First-principles data

Within MACE-MPA-0 (machine-learned potential), trigonal Pb3SiGe4 (P3m1) is found to have a volume per atom of 29 Å³/atom.

tetragonal Cr2YRbO6 (P4/mmm) (no spin) was studied in DFT-PBE, where its volume per atom equals 11 Å³/atom.

CdMg4O5 (I-4m2) (-0.8% biaxial strain in the (001) plane) was studied in DFT-PBEsol, where its calculated lowest direct band-gap energy E_dir equals 1.798 eV.

Within DFT (LDA), alpha-PbO (P4/nmm) (-0.5% biaxial strain in the (001) plane) (remark: without LO-TO splitting) is found to have a highest optical phonon frequency at Γ of 442 1/cm.

trigonal GaAgO2 (P3m1) was studied in DFT (LDA) (remark: doubtful), where its electronic density of states near the Fermi level (within about 0.2 eV) equals 0.211 states/eV per atom.

tetragonal Ni2Fe3Cr3C2 (P-4m2) was studied in DFT-PBEsol (remark: doubtful), where its electronic density of states near the Fermi level (within about 0.2 eV) equals 1.062 states/eV per atom, its spin polarization near EF equals -19.86 % and its largest atomic spin magnetic moment equals 1.661 μ_B.

Experiment gives CrN (NaCl type) at ambient pressure an ordered moment of 2.4 μB (for Cr, low temperature, neutron diffraction). Within DFT-HSE06, tetragonal CrN (I4/mmm) (at 2.5 GPa) is found to have a largest atomic spin magnetic moment of 2.668 μ_B.

Within PET-OMat-S (machine-learned potential), α-WO3 (P4/nmm) (+2.25% uniaxial strain along [001], other dimensions held) (remark: without LO-TO splitting) is found to have a highest optical phonon frequency at Γ of 972 1/cm.

Within DFT-r2SCAN, tetragonal KClF4 (I4/mcm) (on the lattice of KBrF4) is found to have a mean NN distance of 1.979 Å and a Cl-site bond length averaged over the 4 nearest neighbours of 1.820 Å.

Within DFT-r2SCAN, tetragonal Hf2SnBaO6 (P4/mmm) is found to have a calculated energy band gap of 3.2 eV.

monoclinic SnTiS4 (P2/m) (at 4 GPa) was studied in PBE+D3(BJ), where its lattice constant a equals 5.289 Å, its b equals 3.472 Å, its lattice parameter c equals 6.156 Å, its volumetric mass density equals 4.332 g/cm³ and its mean NN distance equals 2.443 Å.

Within MEAM (force field), orthorhombic Co7Mn (Cmm2) (+3% uniaxial strain along [100], other dimensions held) is found to have a strain energy per atom of 8.786 meV per atom and a uniaxial stress σ (positive in tension) of 8.126 GPa.

cubic Hg3Sb (Fm-3m) was studied in DFT-PBEsol, where its volumetric mass density equals 12.48 g/cm³, its mean NN distance equals 3.151 Å, its lattice constant a equals 7.276 Å and its Hg-site bond length averaged over the 8 nearest neighbours equals 3.151 Å.

hexagonal Pb3La5Cl (P63/mcm) was studied in PET-OMat-S (machine-learned potential), where its volume per atom equals 32 Å³/atom.

triclinic InAgSTe (P1) was studied in DFT (LDA) (remark: doubtful: it includes the strain energy of another functional's geometry), where its heat of formation equals -0.3 eV/atom.

As measured, SrCO3 (Pnma) has a highest zone-centre phonon of 1546 cm⁻¹ (298 K, Raman spectroscopy). Within DFT-PBEsol, calcite-type SrCO3 (remark: without LO-TO splitting) is found to have a highest optical phonon frequency at Γ of 1426 1/cm.